Compound  Symmetry  Theory  Result  experiment
palladium bismuth sulfide (Pd3Bi2S2)  C2/m  DFT-r2SCAN  volume 21.3 Å³ per atom  -
NaCl-type tin antimonide  -  phonons alone in PBEsol, at 300 K  mean free path of electrons at 300 K 10.5 nm  -
lanthanum iridium germanide (LaIr2Ge2)  I4/mmm  isotropic Eliashberg theory in PBEsol  superconducting temperature by isotropic Eliashberg theory 0.0 K  LaIr2Ge2 (P4/nmm): superconducting temperature 1.5 K
calcium magnesium tin germanide (CaMg4Sn2Ge)  P4/mmm  DFT-r2SCAN  formation energy -0.37 eV per atom  -